First-principles data

formula & space group & experiment & theory & result \\
\hline
lithium silver oxide LiAg$_{2}$O$_{3}$ & Pmmn & - & DFT-r2SCAN & enthalpy of formation -0.60 eV/atom \\
GeOsS$_{4}$Sn$_{2}$ & P1 & - & DFT-r2SCAN & crystal density 6.12 g/cm^3; decomposition energy (negative if stable) 71 meV atom⁻¹; cohesion energy 4.16 eV/atom \\
AsGa$_{4}$P$_{3}$ & P-43m & - & DFT-r2SCAN & crystal density 4.45 g/cm^3; decomposition energy (negative if stable) 6 meV atom⁻¹; cohesion energy 3.55 eV/atom \\
c-BN & - & density 3.48 g/cm³ (cubic, zincblende, theoretical density), cohesive energy 6.5 eV per atom (cubic, corrected for zero-point energy) & r2SCAN+rVV10 & crystal density 3.51 g/cm^3; decomposition energy (negative if stable) 22 meV atom⁻¹; cohesion energy 6.94 eV/atom \\
intermetallic BaAg$_{9}$ & P-31m & - & DFT-r2SCAN & magnetic moment 0.00 μ_B/atom \\
O$_{7}$Pb$_{2}$Sb$_{2}$ & Ima2 & volume 13.93 Å³/atom (diffraction) & DFT-r2SCAN & mean atomic volume 14.1 Å3/atom \\
thallium indium selenide TlInSe$_{2}$ & R-3m & - & DFT-r2SCAN & rigidity modulus 22 GPa; E-modulus 56 GPa \\
calcium tantalum oxide CaTa$_{2}$O$_{6}$ & P-3 & - & DFT-r2SCAN & enthalpy of formation -3.25 eV/atom \\
CaKO$_{8}$ReW & P2/c & - & DFT-r2SCAN & average sound velocity v$_{m}$ 2.28 km/s; maximum speed of sound in any direction 4.61 km/s; lowest elastic wave velocity along any direction 1.74 km/s; acoustic impedance Z (polycrystal) 21.2 MRayl; Cahill's glass limit of the phonon thermal conductivity at 300 K 0.70 W/(m·K) \\
TiRuZnSi & F-43m & - & DFT-r2SCAN & magnetic moment 0.00 μ_B/atom \\
Nb2O3F3 & C2/c & - & DFT-r2SCAN & current spin polarization (I$_{maj}$ − I$_{min}$)/(I$_{maj}$ + I$_{min}$) 69 %; smallest principal plasma frequency 2.34 eV; free-carrier plasma frequency along the direction where it is highest 3.48 eV; ρλ figure of merit 25.9 10⁻¹⁶ Ω m²; best-axis resistivity scaling figure of merit ρ$_{0}$ × λ 19.7 10⁻¹⁶ Ω m²; resistivity–mean free path product along the least favorable axis 38.5 10⁻¹⁶ Ω m² \\
Fe$_{2}$GaLiO$_{8}$Rh$_{2}$ & P2$_{1}$2$_{1}$2$_{1}$ & - & r2SCAN+U & Λ$_{50}$ (r2SCAN+U phonon BTE, 300 K) 201.9 nm; four-phonon contribution to the total scattering rate of heat-carrying phonons at 300 K (BTE, r2SCAN+U) 2.9 %; normalised phonon thermal conductivity κ$_{ph}$/κ$_{ph}$,bulk at grain size d = 50 nm and T = 300 K (r2SCAN+U) 25 % \\